{"compound": "body-centered tetragonal In", "system": "1.5 GPa", "experiment": "In (I4/mmm) at ambient pressure: resistivity = 8.33 μΩ cm (in the basal plane, 298 K), electron–phonon coupling constant = 0.805 (inversion of superconducting tunnelling spectra); In (tetragonal, I4/mmm) at ambient pressure: resistivity = 8 μΩ cm (single crystal, along c, 298 K)", "method": "PBEsol", "phonon-limited basal-plane resistivity at 300 K [μΩ-cm]": 6.264, "phonon resistivity ρ_ph parallel to c at T = 300 K [μΩ-cm]": 6.825, "electron-phonon coupling strength λ": 0.814, "electron MFP at 300 K [nm]": 10.91}
{"compound": "tetragonal In2AlP3", "space_group": "I-4m2", "method": "r2SCAN+D3(BJ)", "cell volume per atom [A^3/atom]": 23.5}
{"compound": "tetragonal WGeTi", "space_group": "I4mm", "method": "SevenNet-l3i5 (machine-learned potential)", "E_f [eV per atom]": -0.33}
{"compound": "AlN", "experiment": "band gap = 6.2 eV (wurtzite, 300 K, direct)", "method": "PBEsol", "calculated min. direct gap [eV]": 4.080}
{"compound": "rhombohedral AgGaSn", "space_group": "R3m", "method": "PBEsol", "N(E) within ~0.2 eV of E_F [states/eV per atom]": 0.390, "mean magnitude of the group velocity on the Fermi surface [10⁵ m/s]": 10.17, "elastic modulus C11 [GPa]": 65.29, "elastic modulus C12 [GPa]": 60.81, "elastic modulus C13 [GPa]": 60.82, "elastic modulus C33 [GPa]": 116.9}
{"compound": "rock-salt LaSb", "space_group": "Fm-3m", "method": "PBE+D3", "remark": "doubtful", "N(E) within ~0.2 eV of E_F [states/eV per atom]": 0.150}
{"compound": "cubic Rb2NaRhF6", "space_group": "Fm-3m", "experiment": "volume = 15.31 Å³/atom (diffraction)", "method": "PET-OMat-S (machine-learned potential)", "cell volume per atom [A^3/atom]": 16.1}
{"compound": "rock-salt TaC", "experiment": "volume = 11.04 Å³/atom (diffraction)", "method": "r²SCAN", "cell volume per atom [A^3/atom]": 11.1}
{"compound": "half-Heusler MgAgSb", "method": "LDA", "E_f [eV per atom]": -0.27}
{"compound": "tetragonal GaAl2BN4", "space_group": "I-42m", "system": "-0.8% (100) biaxial strain", "method": "LDA", "hole effective mass (harmonic mean over directions) [m₀]": 0.624}
{"compound": "tetragonal GaAlSb2", "space_group": "P-4m2", "method": "GW (G₀W₀@PBE)", "calculated min. direct gap [eV]": 1.159}
{"compound": "Ti2NbVN4", "space_group": "Cmmm", "method": "PBE", "calculated band-gap energy [eV]": 0.00}
{"compound": "trigonal CoCuAl3", "space_group": "P3m1", "method": "PET-OMat-S (machine-learned potential)", "VRH shear modulus G [GPa]": 76.54, "Hill Young's modulus E_H [GPa]": 189.2, "elastic modulus C11 [GPa]": 214.6, "elastic modulus C12 [GPa]": 79.16, "elastic modulus C13 [GPa]": 57.48, "elastic modulus C33 [GPa]": 259.9}
{"compound": "Ag", "space_group": "Fm-3m", "method": "PBEsol", "remark": "doubtful", "N(E) within ~0.2 eV of E_F [states/eV per atom]": 0.264}
{"compound": "L12 TaIr3", "space_group": "Pm-3m", "method": "LDA", "E_f [eV per atom]": -0.68}
{"compound": "α-LiGaO2", "experiment": "LiGaO2 (orthorhombic, Pna21): band gap = 5.6 eV", "method": "GW (G₀W₀@PBE)", "calculated band-gap energy [eV]": 6.12}
{"compound": "tetragonal Sn2GeSi", "space_group": "P-4m2", "system": "+2% [001] uniaxial strain", "method": "RPBE", "strain energy [meV per atom]": 2.210, "applied uniaxial stress (σ > 0 for tension) [GPa]": 1.243}
{"compound": "orthorhombic SrSn", "space_group": "Cmcm", "method": "PBEsol", "remark": "doubtful", "mean magnitude of the group velocity on the Fermi surface [10⁵ m/s]": 3.810}
{"compound": "hexagonal diamond Si", "space_group": "P6_3/mmc", "system": "4 GPa", "experiment": "Si (Fd-3m) at ambient pressure: shear modulus = 66.5 GPa, Young's modulus = 169 GPa (single crystal, bulk crystal)", "method": "PBEsol", "VRH shear modulus G [GPa]": 61.12, "Hill Young's modulus E_H [GPa]": 154.8, "elastic modulus C11 [GPa]": 203.8, "elastic modulus C12 [GPa]": 69.47, "elastic modulus C13 [GPa]": 53.50}
{"compound": "InP", "system": "+2% [111] uniaxial strain", "experiment": "unstrained InP (zinc blende, F-43m): highest zone-centre phonon = 305 cm⁻¹ (single crystal, 300 K, Raman scattering)", "method": "LDA", "remark": "without LO-TO splitting", "highest phonon wavenumber at q = 0 (without LO–TO splitting) [cm^-1]": 302}
{"compound": "rhombohedral HfSiC2", "space_group": "R3m", "method": "MACE-MPA-0 (machine-learned potential)", "remark": "doubtful: the cell is unstable against strain in DFT", "elastic modulus C11 [GPa]": 175.7, "elastic modulus C12 [GPa]": 139.4, "elastic modulus C13 [GPa]": 104.5, "elastic modulus C33 [GPa]": 287.9, "elastic modulus C44 [GPa]": -9.81}
{"compound": "tetragonal RuO2", "space_group": "P4_2/mnm", "experiment": "volume = 10.46 Å³/atom (diffraction)", "method": "r²SCAN", "cell volume per atom [A^3/atom]": 10.4}
{"compound": "tetragonal NbSiC", "space_group": "P4/nmm", "method": "SevenNet-0 (machine-learned potential)", "min. optical phonon freq. at Γ (imag. as negative) [cm^-1]": 41.43}
{"compound": "alpha-GeTe", "space_group": "R3m", "system": "-0.8% biaxial strain in the (0001) plane", "method": "MACE-MPA-0 (machine-learned potential)", "strain energy [meV per atom]": 0.765, "mean in-plane stress σ_∥ (positive = tensile) [GPa]": -0.532}
{"compound": "antiperovskite La3AlN", "space_group": "Pm-3m", "method": "r²SCAN", "cell volume per atom [A^3/atom]": 26.5}
{"compound": "tetragonal ZrTiW2N4", "space_group": "I-4m2", "method": "SCAN", "N(E) within ~0.2 eV of E_F [states/eV per atom]": 0.525}
{"compound": "B2AsN", "space_group": "P-4m2", "method": "PBEsol", "min. optical phonon freq. at Γ (imag. as negative) [cm^-1]": 305.9}
{"compound": "γ-MoC", "method": "PET-OMAD-S (machine-learned potential)", "cell volume per atom [A^3/atom]": 10.2}
{"compound": "tetragonal YNi2B2C", "space_group": "I4/mmm", "system": "-3% (001) biaxial strain", "method": "PBE", "cell volume per atom [A^3/atom]": 10.5}
{"compound": "CdTe", "experiment": "bulk modulus = 42.4 GPa (cubic, 298 K)", "method": "LDA", "K_0 [GPa]": 45}
{"compound": "trigonal Pd2CuAu", "space_group": "P3m1", "system": "fixed Pd2CuIn cell", "method": "WC", "remark": "doubtful", "N(E) within ~0.2 eV of E_F [states/eV per atom]": 0.800}
{"compound": "rhombohedral NaN3", "system": "3 GPa", "method": "r²SCAN", "cell volume per atom [A^3/atom]": 12.9}